{"compound": "hexagonal CdS", "method": "HSE06@PBE", "calculated min. direct gap [eV]": 2.044, "measured": "band gap = 2.4 eV (295 K)"}
{"compound": "cubic La2 O6 Sc1 Ti1", "space_group": "Fm-3m, no. 225", "system": "with the lattice vectors of La2ScAlO6", "method": "GGA-PBEsol", "DOS near EF (about ±0.2 eV) [states/eV per atom]": 0.374}
{"compound": "rock-salt ZrN", "space_group": "Fm-3m, no. 225", "method": "GGA-PBE", "stiffness matrix element C44 [GPa]": 115.8, "Poisson's ratio νH in the Hill approximation": 0.255, "longitudinal wave velocity of the polycrystalline aggregate [km s⁻¹]": 7.875, "transverse elastic wave velocity in the polycrystal [km s⁻¹]": 4.519, "θD^el [K]": 650.2, "measured": "C44 = 138 GPa (rock salt), Poisson's ratio = 0.25, Debye temperature = 515 K (calorimetric, heat capacity)"}
{"compound": "tetragonal Hg1 P6 Sn3 Zn2", "space_group": "P-4m2, no. 115", "system": "-1.5% (001) biaxial strain", "method": "HSE06 hybrid DFT", "calculated min. direct gap [eV]": 0.832}